Simulation summary

Q: What does SevenNet-l3i5 (machine-learned potential) give for FeMn<sub>2</sub>Ni (space group #123) (remark: doubtful: it relaxed to a cell whose proportions differ from the given one's by over 8%)?
A: The bulk elastic modulus is 154 GPa.

Task: estimate the PET-OMat-S (machine-learned potential) result for C<sub>2</sub>SiZr (space group #186).
Answer: bulk elastic modulus 153 GPa

Q: What does PET-OMat-S+D3(BJ) (machine-learned potential) give for Al<sub>8</sub>S<sub>3</sub>Se<sub>5</sub> (space group #156)?
A: The bulk elastic modulus is 31 GPa.

Task: estimate the GGA-PBEsol result for Ag<sub>2</sub>AlGaTe<sub>4</sub> (space group #82).
Answer: bulk elastic modulus 52 GPa

Q: What does GGA-PBE give for rock-salt GeSe (space group Fm-3m)?
A: The bulk elastic modulus is 58 GPa.
In experiments on GeSe (Pnma), the bulk modulus is 37.9 GPa.

Q: What does optB88-vdW give for Mo<sub>2</sub>S<sub>3</sub>Se (space group #156)?
A: The bulk elastic modulus is 57 GPa.

Q: What does SevenNet-0 (machine-learned potential) give for cubic strontium titanate (space group #221)?
A: The bulk elastic modulus is 167 GPa.
In the lab, it shows a bulk modulus of 174.1 GPa (perovskite, cubic, 298 K, adiabatic, from single-crystal elastic constants, ultrasonic pulse).

Task: estimate the PET-OMAD-S (machine-learned potential) result for Pb2Hg2SeTe3 (space group Cm).
Answer: bulk elastic modulus 34 GPa

Q: What does PET-OMat-S (machine-learned potential) give for α-PbO2-type tin dioxide (space group #60)?
A: The bulk elastic modulus is 167 GPa.
As measured, SnO2 (Pbcn) has a bulk modulus of 208 GPa (powder, X-ray diffraction in a diamond anvil cell).

Task: estimate the PET-OMat-S (machine-learned potential) result for FeHf<sub>2</sub>KO<sub>6</sub> (space group #47).
Answer: bulk elastic modulus 142 GPa

Q: What does PET-OMat-S (machine-learned potential) give for Ti3C2Cr (space group P63/mmc)?
A: The bulk elastic modulus is 214 GPa.

Task: estimate the GGA-PBE result for marcasite-type FeSe2 (space group Pnnm).
Answer: bulk elastic modulus 125 GPa
In experiments on it, the bulk modulus is 121.6 GPa (marcasite-type orthorhombic, single crystal, 300 K, single-crystal X-ray microdiffraction in diamond anvil cell).

Task: estimate the PET-OMAD-S (machine-learned potential) result for lithium hydride (space group #194).
Answer: bulk elastic modulus 29 GPa
As measured, LiH (Fm-3m) has a bulk modulus of 32.35 GPa (single crystal, 298 K, 7Li isotope, adiabatic).

Q: What does PET-OMat-S (machine-learned potential) give for C<sub>4</sub>Hf<sub>6</sub>N<sub>3</sub>Zr (space group #160)?
A: The bulk elastic modulus is 238 GPa.

Task: estimate the MACE-MPA-0 (machine-learned potential) result for GaInS<sub>6</sub>Y<sub>2</sub> (space group #187).
Answer: bulk elastic modulus 67 GPa

Task: estimate the GGA-PBEsol result for CsNaCl2 (space group Cmcm).
Answer: bulk elastic modulus 19 GPa

Task: estimate the r²SCAN result for CuAu-ordered Ga2PAs (space group P-4m2).
Answer: bulk elastic modulus 84 GPa

Q: What does GGA-PBEsol give for MgHgAl4O8 (space group F-43m)?
A: The bulk elastic modulus is 186 GPa.

Task: estimate the SevenNet-0 (machine-learned potential) result for As<sub>5</sub>Ga<sub>3</sub>In<sub>3</sub>Sb (space group #6).
Answer: bulk elastic modulus 45 GPa

Q: What does PET-OMat-S (machine-learned potential) give for CGeSn<sub>6</sub> (space group #8)?
A: The bulk elastic modulus is 42 GPa.

Q: What does DFT-LDA give for MgZnSe2 (space group P3m1)?
A: The bulk elastic modulus is 59 GPa.

Task: estimate the PET-OMat-S+D3(BJ) (machine-learned potential) result for BiSbSeTe<sub>2</sub> (space group #160).
Answer: bulk elastic modulus 44 GPa

Task: estimate the GGA-PBEsol result for BaCu<sub>2</sub>Se<sub>2</sub> (space group #139).
Answer: bulk elastic modulus 65 GPa

Q: What does r²SCAN give for SnGe (space group F-43m)?
A: The bulk elastic modulus is 55 GPa.